Simulation summary

compound & symmetry & system & theory & result & experiment \\
\hline
zinc selenide & - & +2.4% biaxial strain in the (001) plane & PET-MAD-S 1.6 (machine-learned potential) & atomic volume 23.2 Å^3/atom & unstrained ZnSe (F-43m): volume 22.76 Å³/atom (diffraction) \\
LiI & Fm-3m & +1.5% biaxial strain in the (001) plane, other dimensions held & DFT (PBEsol) & electron band mass 0.28 m₀ & - \\
GaBAsSb & R3m & +1.6% biaxial strain in the (0001) plane & DFT (PBEsol) & C$_{33}$ 180.7 GPa; C$_{44}$ 48.88 GPa; energy difference ΔE with respect to the unstrained lattice 5.640 meV/atom; mean in-plane normal stress in the tension-positive convention 2.928 GPa; ν$_H$ 0.197; aggregate compressional wave velocity V$_P$ 5.181 km/s & - \\
cadmium telluride & - & at 3 GPa & DFT (PBEsol) & atomic volume 32.2 Å^3/atom & CdTe (F-43m) at ambient pressure: volume 34.01 Å³/atom (diffraction) \\